Q: What does r²SCAN+rVV10 give for C35H24Cu2N2O14 [P-1, No. 2]?
A: The n-type DOS effective mass is 18 m_0, the effective conduction band density of states (300 K) is 1.9e+21 cm^-3, the energy of the next same-spin conduction band above the lowest conduction band is 0.84 eV, the hole eff. mass is 3.4 m_0, the mdh* is 7.6 m_0 and the valence-band effective DOS at 300 K is 5.2e+20 cm^-3.

Task: estimate the r2SCAN meta-GGA result for Sc5TiGa6 [C2/m, No. 12].
Answer: nearest-neighbour Ti–Ga distance 2.85 Å and nearest-neighbour Sc–Ga distance 2.88 Å

Task: estimate the r²SCAN+rVV10 result for ZnIn5Te8 [C2].
Answer: N(EF) including spin-orbit coupling 0.38 per eV per atom

Task: estimate the r2SCAN meta-GGA result for LaRh3B [Pm-3m].
Answer: volume 15.4 Å³ per atom
In experiments on it, the volume is 15.42 Å³/atom (diffraction).